We ran r2SCAN on AuCu₃B₄Se₈ (space group P-4, No. 81) and found that its electronic permittivity is 9.36.

When In₂TcTi₂Li (space group P4/mmm, No. 123) is calculated with r2SCAN, the density is 6.87 g/cm³, the energy above competing phases is 35 meV/atom, the cohesive energy is 4.07 eV/atom and the states at Fermi level is 0.53 per eV per atom.

As measured, AgTi (P4/nmm) has a formation enthalpy of -3.199 kJ/mol (powder, direct synthesis calorimetry). When B11 AgTi (space group P4/nmm, No. 129) is calculated with r2SCAN, the formation energy is -0.1 eV per atom.

We ran r2SCAN on Sc2Mo2AlC2N (space group P63/mmc) and found that its density is 5.80 g/cm³, its energy above competing phases is 6 meV/atom, its cohesive energy is 6.23 eV/atom and its states at Fermi level is 0.22 per eV per atom.

When InK₂Sb₂ (space group Cmcm, No. 63) is calculated with r2SCAN+rVV10, the net magnetic moment is 0.0 μB per atom.

We ran r2SCAN+rVV10, for the best-conducting or the mean polarisation on PdMoNb₆ (space group R-3m, No. 166) and found that its energy of the lowest plasmon for the best-conducting or the mean polarisation is 10.82 eV.

When MgHfF6 (space group R-3) is calculated with HSE06, the calculated least direct gap is 9.91 eV.

Experimentally, AuCl2 (P-1) has a volume of 25.38 Å³/atom (diffraction). We ran rev-vdW-DF2 on AuCl₂ (space group P-1, No. 2) and found that its volume is 25 Å³ per atom.

When GaCoRh₂ (space group Fm-3m, No. 225) (transition: Curie) is calculated with PBE linear response, Monte Carlo, the Curie temperature by linear response is 698 K.

We ran r2SCAN+D4 on HfAsI (space group P3m1, No. 156) and found that its density is 7.22 g/cm³ and its energy above competing phases is 197 meV/atom.

We ran PBEsol on Ca3Y5As4 (space group R-3m) and found that its formation energy is -1.0 eV per atom.

When GaBaSi (space group P6₃/mmc, No. 194) is calculated with r2SCAN+rVV10, the formation energy is -0.6 eV per atom.